First-principles data

According to PBE, cubic La3Pb in Pm-3m has a volume of 33.0 Å³/atom. According to PBE, Pd4GeSi in P-6 has a volume of 14.9 Å³/atom. According to PBE, tetragonal SnS2 in I-42d has a volume of 30.9 Å³/atom. According to SevenNet-l3i5 (machine-learned potential), Pt8Ge3Si5 in Pm (+1% biaxial strain in the (001) plane) has a volume of 16.1 Å³/atom. At the SevenNet-0+D3(BJ) (machine-learned potential) level, monoclinic Ga3Al3N2P4 in Cm (+1.6% isotropic strain within the (010) plane) shows a volume of 17.5 Å³/atom. At the PBEsol level, ilmenite-type MnNiO3 (-1.6% isotropic strain within the (11-20) plane) shows a volume of 8.9 Å³/atom. At the PBEsol level, tetragonal PtNiGa2 in P4/mmm shows a volume of 13.4 Å³/atom. At the r²SCAN level, trigonal MgZn3O4 in P3m1 shows a volume of 11.8 Å³/atom. According to PBE+D3(BJ), orthorhombic SrCaH4 in Pmn21 has a volume of 13.0 Å³/atom. According to MACE-MPA-0 (machine-learned potential), trigonal Ti2Co2NiSi4 in P3m1 (-1.5% isotropic strain within the (11-20) plane) has a volume of 13.7 Å³/atom. According to PBEsol, monoclinic Mg3Al2N4 in C2/c (-1.2% strain applied along the [100] axis) has a volume of 10.7 Å³/atom. According to r²SCAN, β-cristobalite-type GeO2 in I-42d has a volume of 16.0 Å³/atom. As measured, GeO2 (P42/mnm) has a volume of 9.26 Å³/atom (diffraction). According to SevenNet-l3i5 (machine-learned potential), rhombohedral CoNiGe4 in R-3m has a volume of 15.0 Å³/atom. According to PBE, tetragonal ZnSnSb2 in P-4m2 has a volume of 32.7 Å³/atom. At the revPBE level, hexagonal Ta2NbP3 in P-6 shows a volume of 18.3 Å³/atom. At the PET-OMat-S+D3(BJ) (machine-learned potential) level, orthorhombic Na2Bi2S3Se in Imm2 (-0.8% strain applied along the [001] axis) shows a volume of 23.3 Å³/atom.